Calculated properties

[DFT-r2SCAN] Eu2YbSbO6 (P21/c, #14): site moments (Eu) = 6.57 μB, site moments (Yb) = -0.53 μB
[DFT-r2SCAN] FeNi5Al6 (Cmmm, #65): field gradient Vzz (Fe) = -0.34 ×10²¹ V/m², field gradient's asymmetry (Fe) = 0.29
[DFT-r2SCAN] RhSbSe3 (Pnma, #62): elastic constant (C44) = 21.7 GPa, elastic constant (C55) = 27.3 GPa, elastic constant (C66) = 43.0 GPa
[DFT-r2SCAN] Hf4Zr3In (Immm, #71): shear modulus = 45.5 GPa, Young's modulus = 119 GPa, Poisson ratio = 0.31, density = 10.2 g/cm³, hydrostatic bulk modulus = 103 GPa, universal anisotropy index = 1.5
[DFT-r2SCAN] Hf4C2BiAs (P-6m2, #187): formation energy = -0.89 eV per atom
[r2SCAN+U+rVV10 shifted to the HSE06 gap] RbCaMnBr5 (C2/c, #15): refractive index at long wavelengths = 1.72, electronic permittivity = 2.96, refractive index at 589 nm = 1.75, birefringence at long wavelengths = 0.025, birefringence at 589 nm = 0.028, Abbe number = 33
[DFT-r2SCAN] MnCo4 (I4/m, #87): width of hyperbolic range = 0.00 eV, mean interband ε2 from 800 to 2500 nm = 29
[r2SCAN shifted to the HSE06 gap] Sr(N3)2 (strontium azide) (Fddd, #70): refractive index at 589 nm (along a) = 2.18, refractive index at 589 nm (along b) = 1.99, refractive index at 589 nm (along c) = 1.51
[DFT-r2SCAN] Fr2Au2Tl (C2/c): formation energy = -0.23 eV per atom
[DFT-r2SCAN] SrHfZrIr2 (I-4m2, #119): mean Bader charge (Sr) = 1.35 e, mean Bader charge (Hf) = 1.44 e, mean Bader charge (Zr) = 1.47 e, mean Bader charge (Ir) = -2.13 e
[DFT-r2SCAN] NaAgCuF5 (C2/c, #15): distance to the next valence band of its spin = 0.00 eV
[r2SCAN+rVV10] KSrBi (Pnma): electron mass (along a) = 0.14 m_e, electron mass (along b) = 0.17 m_e, electron mass (along c) = 0.20 m_e
[DFT-r2SCAN] Mg4AuSn3 (P4/mmm): reflectance (450 nm) = 79 %, reflectance (550 nm) = 78 %, reflectance (633 nm) = 82 %, reflectance (650 nm) = 84 %
[DFT-HSE06] Ag2RhCl6 (R-3, #148): calculated gap of one spin = 3.15 eV
[r2SCAN+rVV10] RbVS3 (Cmc21, #36): electron mass (along a) = 1.1 m_e, electron mass (along c) = 4.3 m_e
[DFT-r2SCAN] K2Sb(SO4)F3 (P212121, #19): volume = 16.3 Å³ per atom [expt.: volume = 16.38 Å³/atom (diffraction)]